| formula | symmetry | system | method | remark | calculated VBM–CBM gap [eV] | experimental value |
|---|---|---|---|---|---|---|
| wurtzite cadmium telluride | - | - | LDA+SOC | doubtful: the gap is so narrow that the bands may be crossed or inverted | 0.0 | CdTe (P63mc): band gap 1.47 eV (film, UV-Vis absorption) |
| orthorhombic C2NbTi | No. 74 | - | DFT-PBE | - | 0.0 | - |
| orthorhombic O4SiSn | No. 65 | - | DFT-HSE06 | - | 4.0 | - |
| PtPdSi2 | Pmc21 | -3% biaxial strain in the (001) plane | DFT-PBE | - | 0.0 | - |